At the HSE03 level, the Zr-Ti-Pt compound ZrTiPt (space group P4/nmm) shows a N(E) within ~0.2 eV of EF of 0.469 states/eV per atom.
According to PBEsol, the V-Ir-Co compound VIrCo (space group P6_3/mmc) (+1.5% biaxial strain in the (0001) plane, other dimensions held) has a theoretical bandgap energy of 0.00 eV.
At the PBEsol level, half-Heusler YNiBi (remark: doubtful: the gap is so narrow that the bands may be inverted) shows a me* of 0.71 m_0.
According to HSE06, ordered Mg0.75Zn0.25O (space group Cmmm) (+2.4% biaxial strain in the (001) plane) has a theoretical bandgap energy of 4.87 eV.
At the r2SCAN level, Ta2WCN2 (space group Amm2) shows a formation enthalpy of -0.94 eV atom⁻¹.
At the LDA level, ordered ScTe0.5Se0.5 (space group P-6m2) (+1.5% uniaxial strain along [0001]) shows a N(E) within ~0.2 eV of EF of 0.739 states/eV per atom, an average electron speed at the Fermi level of 3.043 10⁵ m/s and a σ (uniaxial, tension positive) of 1.188 GPa.
At the SCAN level, Ti2AlO (space group P63/mmc) (remark: doubtful: it includes the strain energy of another functional's geometry) shows a formation enthalpy of -1.64 eV atom⁻¹.
According to PBEsol, yuanjiangite (AuSn) (+1% uniaxial strain along [11-20]) (remark: doubtful: the k-mesh, or the interpolation on it, may be too coarse) has a room-temperature resistivity of 10.9 μΩ-cm. In experiments on unstrained AuSn (nickel arsenide structure, P63/mmc), the resistivity is 10 μΩ cm (298 K, approximate).
At the HSE06 level, Sr2AgO2Br (space group R-3m) shows a theoretical bandgap energy of 4.20 eV.
According to r2SCAN, calcium cadmium aluminum selenide (CaCd2Al2Se6) (space group P1) has a theoretical smallest direct gap of 2.234 eV.
According to MACE-MPA-0 (machine-learned potential), copper cadmium gallium oxide (CuCd2GaO4) (space group I-42m) has a lowest optical-branch frequency at the BZ center (negative for an imaginary mode) of -45.77 cm⁻¹.
At the HSE06 level, Mg2CdSc6Hg3 (space group Cmmm) shows a formation enthalpy of -0.35 eV atom⁻¹.
According to r2SCANh, Se (space group R-3) has a theoretical bandgap energy of 2.02 eV. Experimentally, it has a band gap of 1.9 eV (rhombohedral (Se6 rings)).
At the r2SCAN+SOC level, the Cu-Ag compound Cu2Ag (space group P4/nmm) shows a formation enthalpy of 0.18 eV atom⁻¹.
At the MS1 level, ordered YIn0.5Ga0.5 (space group Amm2) shows a formation enthalpy of -0.65 eV atom⁻¹.
At the HSE06+D3(BJ) level, ε-InSe (space group P-6m2) shows a theoretical smallest direct gap of 1.166 eV. Measurements on InSe (P-6m2) find a band gap of 1.31 eV (4 K, near-band-edge photoluminescence peak).
At the SevenNet-0 (machine-learned potential) level, calcium lanthanum platinum arsenide (CaLaPt2As2) (space group P-3m1) (remark: without LO-TO splitting) shows a highest Γ-point phonon frequency of 179 cm⁻¹.
According to PBEsol0, HgB2C8N8 (space group P-3m1) (+1.5% biaxial strain in the (0001) plane) has a theoretical bandgap energy of 7.22 eV.
According to r2SCAN, CuPN2 (space group I-42d) has a lattice parameter along the a axis of 4.460 Å, a cell length c of 7.671 Å, a ρ of 5.333 g/cm3 and an average nearest-neighbor distance ⟨dNN⟩ of 1.757 Å. Experiment gives it a = 4.503, c = 7.616 Å (powder X-ray diffraction).
According to HSE06, BaYB2O6 (space group R-3) has a formation enthalpy of -2.75 eV atom⁻¹.
According to HSE06, calcite-type ZnCO3 (-3% biaxial strain in the (11-20) plane, other dimensions held) has a theoretical smallest direct gap of 6.872 eV.
At the LDA level, ordered Cd0.25Zn0.75Te0.5S0.5 (space group Amm2) (remark: doubtful: it includes the strain energy of another functional's geometry) shows a formation enthalpy of -0.53 eV atom⁻¹.
According to rVV10, titanium tantalum phosphide (TiTaP) (space group Pmmn) (on the lattice of TiVP) has a N(E) within ~0.2 eV of EF of 0.475 states/eV per atom.
At the r2SCAN level, LiGePSe (space group R3m) shows a formation enthalpy of -0.53 eV atom⁻¹.